{"formula": "3C-SiC", "case": "silicon-site vacancy neighboring the hydrogen interstitial (V_{Si}–H_{i}), 3C polytype, charge 0, spin 3/2, about C3v symmetry, nucleus: C with 3 Si at 1.85 Å, with the most spin, mean of 3 alike", "xc": "r²SCAN on HSE06 geometries", "remark": "a state with opposed spins is lower; not HSE06's ground state; in a test radical the isotropic part was over 25% off the all-electron value", "¹³C isotropic hyperfine parameter a_iso [MHz]": 50.9, "b(¹³C) (where A∥ = a + 2b) [MHz]": 21.7}
{"formula": "cobalt–tellurium neutral-atom pair in isolation", "case": "lowest state found, head-on (180° c.m. scattering), c.m. energies", "xc": "scalar-relativistic r²SCAN", "remark": "not checked against measurements", "internuclear separation at closest approach for E = 300 eV [Å]": 0.863, "internuclear separation at closest approach for E = 1000 eV [Å]": 0.621, "internuclear separation at closest approach for E = 3000 eV [Å]": 0.4478}
{"formula": "amorphous In-Ga-Zn-O (In:Ga:Zn = 4:2:3)", "case": "O atom (bonded to 3 In and 1 Zn; 3.63 Å from the defect) at an O vacancy holding one H (charge -1; as H on metal; the missing O was bonded to 2 In and 2 Ga; nearest metals In at 1.5 Å, Zn at 1.7 Å, In at 2.3 Å, Ga at 2.8 Å and Ga at 3.7 Å)", "xc": "DFT-r2SCAN", "remark": "such values missed their lab check; a learned potential made the glass; metals trap two of the electrons, and in HSE06 such forms are almost never as stable as charge +1", "oxygen-17 quadrupolar coupling C_Q [MHz]": 2.37, "EFG asymmetry parameter η": 0.31}
{"formula": "InGaZnO4 quenched into the amorphous state at 3 K ps⁻¹", "case": "O atom (bonded to 1 In, 2 Ga and 1 Zn; 3.93 Å from the defect) at interstitial H (charge +1; as a hydroxyl; nearest metals Ga at 2.3 Å, In at 2.5 Å, In at 2.8 Å, In at 3.1 Å and Zn at 3.2 Å)", "xc": "DFT-r2SCAN", "remark": "not checked against measurements; a learned potential made the glass; without the cell's charged background, about 0.2 eV higher per unit of positive charge; with the core hole its sign may differ", "O 1s XPS binding energy shift (initial-state approximation) referenced to the mean of all O sites in the defect-free film [eV]": -0.31, "O 1s binding energy shift without final-state effects, relative to the same atom in the absence of the defect [eV]": 0.04}
{"formula": "B2 NiAl", "xc": "DFT-r2SCAN", "lattice parameter along the a axis [Å]": 2.8638, "experiment": "a = 2.88 Å"}
{"formula": "free-standing (011) slab of monoclinic (P21/c) ZrO2 with 8 cation layers", "case": "with 5 adsorbed H2O per face in a 38 Å² surface unit cell", "xc": "one-shot HSE06 on r²SCAN+rVV10 orbitals and geometries", "remark": "not checked against measurements", "E_rel w.r.t. monoclinic P21/c bulk and H2O(g) at 0 K [meV per cation]": -171.5}
{"formula": "ionization of [Sc(OH)3(H2O)3] in water to its conjugate base [Sc(OH)4(H2O)2]⁻ and H⁺", "xc": "r²SCAN-D4/SMD//B3LYP-D4 with 12 explicit outer waters", "remark": "the same calculation in ωB97M-V/SMD missed its lab check; the method's mean absolute error on like measurements is 2.6 log units", "acid dissociation constant (pKa) at 25 °C": 8.2}
{"formula": "reaction Ni(iPr-dad)2* → Ni(CH3CH(CH3)NCHCHNC(CH3)CH3)(iPr-dad)* + H* on Ni/Si-terminated NiSi(111) precovered with 13.0 Si per nm²", "case": "1.54 nm² cell, iPr-dad: 1,4-diisopropyl-1,4-diazabutadiene", "xc": "harmonic transition-state theory on RPBE//rev-vdW-DF2", "remark": "the search may have missed a lower arrangement of the layer; the reactant is unbound in this method, so this means little", "log10(k_f/s⁻¹) at 200 °C": 3.2, "log10(k_f/s⁻¹) at 300 °C": 4.7, "log10(k_f/s⁻¹) at 400 °C": 5.7}